Computed values

K2NaYCl6 [R-3] by GGA-PBEsol → total (electronic + ionic) dielectric constant 9.2
monoclinic silver metaborate [C2/c, No. 15] by GGA-PBEsol → total (electronic + ionic) dielectric constant 7.2
trigonal Pb₃P₂Se₆ [P-3, No. 147] by GGA-PBEsol (remark: doubtful) → total (electronic + ionic) dielectric constant 30.8
Na6H2ClF3 [Cm] by GGA-PBEsol → total (electronic + ionic) dielectric constant 8.6
rhombohedral BaSb₂B₂O₇ [R32, No. 155] by GGA-PBEsol → total (electronic + ionic) dielectric constant 18.3
HgZn4S4Se [Imm2] by GGA-PBEsol (remark: doubtful) → total (electronic + ionic) dielectric constant 12.1
rhombohedral zinc carbodiimide [R-3m, No. 166] by GGA-PBEsol → total (electronic + ionic) dielectric constant 16.3
monoclinic ordered Sn₀.₅Ge₀.₂₅Si₀.₂₅O₂ [P2/m, No. 10] by r²SCAN → total (electronic + ionic) dielectric constant 13.1
AlGa2Si3P3 [Cm] by GGA-PBEsol → total (electronic + ionic) dielectric constant 12.6
rhombohedral Cd₃BeTe₃Se [R3m, No. 160] by GGA-PBEsol (remark: doubtful) → total (electronic + ionic) dielectric constant 11.3
rhombohedral BiSc₂LiO₆ [R3, No. 146] by r2SCAN+D3(BJ) → total (electronic + ionic) dielectric constant 15.6
rhombohedral magnesium orthogermanate [R-3, No. 148] by GGA-PBEsol → total (electronic + ionic) dielectric constant 6.2
AlGa3O4 [C2] by GGA-PBEsol → total (electronic + ionic) dielectric constant 15.2
trirutile zinc tantalate by GGA-PBEsol → total (electronic + ionic) dielectric constant 40.1; vs experiment: ZnTa2O6 (Pbcn): static permittivity 38 (ceramic, microwave frequency)
monoclinic ordered In₀.₅Al₀.₅P [Cm, No. 8] by GGA-PBEsol → total (electronic + ionic) dielectric constant 12.1
rhombohedral ZnK₄As₂ [R-3m, No. 166] by GGA-PBEsol (remark: doubtful) → total (electronic + ionic) dielectric constant 8.8
Mg2PbS3 [P-3m1] by GGA-PBEsol → total (electronic + ionic) dielectric constant 28.3
cubic ordered Hf₀.₂₅Ti₀.₇₅NiSi [P-43m, No. 215] by GGA-PBEsol (remark: doubtful) → total (electronic + ionic) dielectric constant 27.1
orthorhombic Na₄Ag₂SbBi [Amm2, No. 38] by GGA-PBEsol (remark: doubtful) → total (electronic + ionic) dielectric constant 21.8
tetragonal Na₃BrI₂ [I4/mmm, No. 139] by GGA-PBEsol → total (electronic + ionic) dielectric constant 7.9
MgZnO2 [P-6m2] by GGA-PBEsol → total (electronic + ionic) dielectric constant 11.4
tetragonal potassium bromoplatinite [P4/mmm, No. 123] by GGA-PBEsol → total (electronic + ionic) dielectric constant 5.9; vs experiment: static permittivity 4.2 (along c, far-infrared reflectance)
Na2LiNb3Rh3In3 [Imm2] by GGA-PBEsol (remark: doubtful) → total (electronic + ionic) dielectric constant 43.3
Zn2Si2PSb3 [C2] by GGA-PBEsol (remark: doubtful) → total (electronic + ionic) dielectric constant 17.4
tetragonal zirconium orthogermanate [I4₁/amd, No. 141] by GGA-PBEsol → total (electronic + ionic) dielectric constant 14.7
KHfO3 [C2/m] by GGA-PBEsol → total (electronic + ionic) dielectric constant 11.7
chalcopyrite lithium gallium ditelluride by GGA-PBEsol → total (electronic + ionic) dielectric constant 10.0
Nb4Co4SiGe3 [P-43m] by GGA-PBEsol → total (electronic + ionic) dielectric constant 33.5
aluminium antimonide by GGA-PBEsol (remark: doubtful) → total (electronic + ionic) dielectric constant 13.2; vs experiment: static permittivity 11.2
tetragonal Li₆S₂Se [I4/mmm, No. 139] by GGA-PBEsol → total (electronic + ionic) dielectric constant 7.8
tetragonal VY₂AsO₈ [I-4m2, No. 119] by GGA-PBEsol → total (electronic + ionic) dielectric constant 10.6
rhombohedral ZrAg₃NaSeS₃ [R3m, No. 160] by GAM → total (electronic + ionic) dielectric constant 8.2